Computed values

| crystal | symmetry | theory | result |
|---|---|---|---|
| Ge3Sc5 | P63/mcm, hexagonal | r²SCAN | formation energy -0.92 eV/atom |
| La2Ru2Y3 | C2/m, monoclinic | r²SCAN | net magnetic moment 0.00 μB/atom |
| BaN2O2Si2 | Pbcn, orthorhombic | an estimate of Ce³⁺'s light (r²SCAN+U ΔSCF and a learned potential's force constants, scaled to measurement) | estimated energy of Ce³⁺'s 5d-4f emission 3.11 eV |
| C48Cr47Si | P-62m, hexagonal | GGA-PBEsol | formation energy -0.10 eV/atom |
| HfP2Sr (10-14) surface | R-3m, rhombohedral | the study of adsorption in HSE06+D4 (starting from r²SCAN's structures) | adsorption energy of H by HSE06+D4 0.04 eV |
| AgAl4Cu3Te8 | P1, triclinic | HSE | calculated band gap with spin-orbit coupling 1.98 eV |
| Er2O11Te4 | C2/c, monoclinic | r²SCAN | bulk modulus 65 GPa |
| CuAu-I ordered InGaAs2 | P-4m2 | the study of doping limits (r²SCAN, against HSE06's band edges) | n-type doping limit below the conduction-band bottom -0.91 eV; p-type doping limit above the valence-band top -0.66 eV; lower doping limit -0.91 eV |